{"compound": "GaSbSeTe2", "system": "sheet", "method": "HSE03", "remark": "doubtful", "CBM depth below vacuum [eV]": 4.50}
{"compound": "KMgP", "space_group": "P4/nmm", "method": "r2SCAN", "density ρ [g/cm3]": 2.101, "mean NN distance [angstrom]": 2.885, "unit-cell parameter a [angstrom]": 4.442, "c-axis lattice parameter [angstrom]": 7.562, "⟨d_NN⟩ (P site, 4-fold coordination) [angstrom]": 2.623, "experiment": "a = 4.446, c = 7.544 Å"}
{"compound": "LiBiO3", "space_group": "R-3c", "method": "HSE06", "theoretical E_g (direct) [eV]": 1.759, "experiment": "LiBiO3 (Pccn): band gap = 1.63 eV"}
{"compound": "ScInN2", "space_group": "P3m1", "method": "HSE06", "theoretical energy gap [eV]": 2.51}
{"compound": "half-Heusler TiNiSn", "method": "MACE-MPA-0+D3(BJ) (machine-learned potential)", "polycrystalline longitudinal sound velocity [km s⁻¹]": 5.421, "polycrystalline transverse sound velocity [km s⁻¹]": 2.737, "Debye temperature from elastic constants [K]": 355.7, "experiment": "Debye temperature = 417 K (calorimetric, low-temperature specific heat)"}
{"compound": "TaNb4C5", "space_group": "P-6m2", "method": "PBE", "ΔE_f [eV per atom]": -0.21}
{"compound": "Ga5AlN6", "space_group": "Cm", "method": "SevenNet-l3i5 (machine-learned potential)", "ΔE_f [eV per atom]": -0.66}
{"compound": "wurtzite GaAs", "space_group": "P63mc", "system": "+1.2% uniaxial strain along [11-20]", "method": "PET-OMAD-S (machine-learned potential)", "remark": "without LO-TO splitting", "ω_max(Γ) [cm^-1]": 253, "experiment": "GaAs (P63mc): highest zone-centre phonon = 267 cm⁻¹ (nanostructure, Raman scattering at room temperature)"}
{"compound": "CsCl-type TiRu", "method": "rSCAN", "D(E) averaged from about 0.2 eV below to about 0.2 eV above E_F [states/eV per atom]": 0.231, "avg. Fermi velocity v_F [10⁵ m/s]": 7.430}
{"compound": "ScCu2GaO4", "space_group": "P312", "method": "HSE06", "remark": "doubtful: it includes the strain energy of another functional's geometry", "energy relative to the P-3m1 ordering [meV atom⁻¹]": -1.783}
{"compound": "Cd2ZnSeTe2", "space_group": "P3m1", "method": "PET-OMat-S+D3(BJ) (machine-learned potential)", "lowest optical phonon frequency at Γ (imaginary shown as negative) [cm^-1]": 22.58}
{"compound": "TaSi4C3Ge2", "space_group": "P3m1", "method": "rVV10", "volume per atom [Å³/atom]": 14.7}
{"compound": "Co2NiAgAl4", "space_group": "Pmmm", "system": "-1.5% uniaxial strain along [100], other dimensions held", "method": "PBE", "D(E) averaged from about 0.2 eV below to about 0.2 eV above E_F [states/eV per atom]": 0.390, "spin polarisation of the electronic states near the Fermi level [%]": 4.73, "largest on-site spin moment [μ_B]": 0.572}
{"compound": "Au2S3I", "space_group": "R-3m", "method": "WC", "D(E) averaged from about 0.4 eV below to about 0.4 eV above E_F [states/eV per atom]": 0.569}
{"compound": "S3Cl2", "space_group": "P21/c", "method": "optB88-vdW", "theoretical energy gap [eV]": 1.72}
{"compound": "HfZrCr2N4", "space_group": "Pmm2", "method": "PBEsol", "total magnetic moment per atom [μB/atom]": 0.42}
{"compound": "alpha-LiAlO2", "space_group": "R-3m", "system": "-1.5% uniaxial strain along [0001]", "method": "PBE", "volume per atom [Å³/atom]": 8.1, "experiment": "unstrained LiAlO2 (P41212): volume = 10.43 Å³/atom (345 K, diffraction)"}
{"compound": "HfZr2SiO8", "space_group": "Pm", "method": "PBEsol", "ΔE_f [eV per atom]": -3.25}
{"compound": "In3GaAs3Bi", "space_group": "Amm2", "method": "r2SCAN+D3(BJ)-ATM", "volume per atom [Å³/atom]": 29.0}
{"compound": "BiTeBr", "space_group": "Pnma", "method": "r2SCAN+D3(BJ)", "density ρ [g/cm3]": 6.841, "mean NN distance [angstrom]": 3.005, "unit-cell parameter a [angstrom]": 7.554, "lattice parameter b [angstrom]": 4.217, "c-axis lattice parameter [angstrom]": 12.69, "⟨d_NN⟩ (Te site, 3-fold coordination) [angstrom]": 3.001, "experiment": "BiTeBr (P3m1): density = 6.65 g/cm³ (experimental density)"}
{"compound": "Ni3FeGaGe3", "space_group": "Pmc21", "method": "PBE", "total magnetic moment per atom [μB/atom]": 0.13}
{"compound": "Ru3Ni5Ge2Si2", "space_group": "P3m1", "method": "PBE", "D(E) averaged from about 0.4 eV below to about 0.4 eV above E_F [states/eV per atom]": 0.628}
{"compound": "Na6BiSbO8", "space_group": "P2", "method": "SevenNet-0 (machine-learned potential)", "volume per atom [Å³/atom]": 13.2}
{"compound": "InGaO3", "space_group": "R32", "method": "PBEsol", "remark": "doubtful: it includes the strain energy of another functional's geometry", "ΔE_f [eV per atom]": -1.74}